Simulation summary

r²SCAN run on NaGaZrO₄ (Pmc2₁, No. 26) finished: bulk modulus B0 = 125 GPa
r²SCAN run on beta-trisilicon tetranitride finished: bulk modulus B0 = 255 GPa; vs measured: bulk modulus = 234 GPa (β, ceramic, hot-pressed, textured)
r²SCAN run on Ga2Ti5N3 (R-3m) finished: bulk modulus B0 = 185 GPa
r²SCAN run on low clinoenstatite magnesium metasilicate finished: bulk modulus B0 = 116 GPa; vs measured: bulk modulus = 108.5 GPa (powder, synchrotron X-ray diffraction in a multi-anvil press)
r2SCAN+rVV10 run on Cs2In2As2O (C2/m) finished: bulk modulus B0 = 31 GPa
r2SCAN+rVV10 run on Rb₂MoS₄ (dirubidium tetrathiomolybdate) (Pnma, No. 62) finished: bulk modulus B0 = 19 GPa
r²SCAN run on FeNi₃Al₂ (P3̄m1, No. 164) finished: bulk modulus B0 = 180 GPa
r²SCAN run on MnFeAl (P6₃/mmc, No. 194) finished: bulk modulus B0 = 136 GPa
r2SCAN+rVV10 run on Bi₂InSe₄I (Cmcm, No. 63) finished: bulk modulus B0 = 29 GPa
r²SCAN run on CsLuCdTe₃ (Cmcm, No. 63) finished: bulk modulus B0 = 20 GPa
r²SCAN run on monoclinic double perovskite Sr₂CaMoO₆ finished: bulk modulus B0 = 126 GPa
r²SCAN run on Sr₃Al₂O₆ (tristrontium aluminate) (C2/c, No. 15) finished: bulk modulus B0 = 59 GPa
GGA-PBEsol run on IrGe (Pnma, No. 62) finished: bulk modulus B0 = 193 GPa
r²SCAN run on YS₂ (yttrium disulfide) (C2/m, No. 12) finished: bulk modulus B0 = 76 GPa
r²SCAN run on ScFe2Si2 (I4/mmm) finished: bulk modulus B0 = 133 GPa
r2SCAN+rVV10 run on MgHgPb₂As₄ (I4̄, No. 82) finished: bulk modulus B0 = 50 GPa